Ni3Sn-type Ni3In, +4.5% equibiaxial strain in (11-20), other strain components zero / r²SCAN / magnetic moment 0.30 μB per atom
Mn2Sb [No. 129] / PBEsol+SOC (remark: not the ground state) / magnetic moment 1.61 μB per atom; vs measured: saturation moment per atom = 0.624 μB (Cu2Sb (C38) type, extrapolated to 0 K, magnetization)
CoPdPt2N [P4/mmm], on the lattice of CoPdNi2N / r2SCAN+SOC / magnetic moment 0.43 μB per atom
VMn3Ge2C2 [No. 156] / BEEF-vdW / magnetic moment 0.72 μB per atom
VIrO4 [Cmmm] / GGA-PBEsol / magnetic moment 0.10 μB per atom
Fe2Rh6AlGa3 [No. 107] / GGA-PBEsol / magnetic moment 0.68 μB per atom
VMn2Al [No. 225] / AM05 (remark: doubtful) / magnetic moment 0.49 μB per atom; vs measured: saturation moment per atom = 0.5 μB (L2_1 Heusler)
Ti2CrMn2Fe [No. 12], fixed Zr2CrMn2Fe cell / r²SCAN (remark: doubtful) / magnetic moment 1.25 μB per atom
CoPd5 [No. 189] / MS-B86bl / magnetic moment 0.67 μB per atom
MnHfBr6 [No. 148] / LDA / magnetic moment 0.62 μB per atom
AuNiIn [No. 216], fixed AuAgIn cell / LDA+SOC / magnetic moment 0.00 μB per atom
Heusler MnCo2Si [No. 225], +0.5% equibiaxial strain in (001) / LDA / magnetic moment 1.25 μB per atom; vs measured: unstrained MnCo2Si (L2_1 full Heusler, Fm-3m): saturation moment per atom = 1.275 μB
CuCrO2 [Cmcm], -3% uniaxial strain along [100] / optB86b-vdW+U+SOC / magnetic moment 0.00 μB per atom
TaCo2Ni [No. 123], fixed TaRh2Ni cell / r2SCAN+SOC / magnetic moment 0.23 μB per atom
orthorhombic CuGeO3 / r2SCAN0 (remark: not the ground state) / magnetic moment 0.20 μB per atom
Sc2TiAl [No. 225] / PBEsol+SOC / magnetic moment 0.68 μB per atom
Mg4Mn4Si3Ge [No. 107] / GGA-PBEsol (remark: not the ground state) / magnetic moment 0.56 μB per atom
GdNiAs [No. 194], fixed LaNiAs cell / PBEsol+SOC / magnetic moment 2.36 μB per atom
MnFeInGa [No. 47], -1% equibiaxial strain in (010) / r²SCAN / magnetic moment 1.49 μB per atom
Ba2FeO3 [No. 71] / r2SCAN+rVV10 / magnetic moment 0.66 μB per atom
CoPt8 [No. 139], +0.75% equibiaxial strain in (001) / r2SCAN+rVV10 / magnetic moment 0.46 μB per atom
Sc3Co2Ni [P4/mmm] / r²SCAN / magnetic moment 0.14 μB per atom
FeIr3 [No. 123], +2.4% equibiaxial strain in (110) / r²SCAN / magnetic moment 0.00 μB per atom
RbCrS2 [No. 160], -2% equibiaxial strain in (10-10) / rVV10+U / magnetic moment 0.75 μB per atom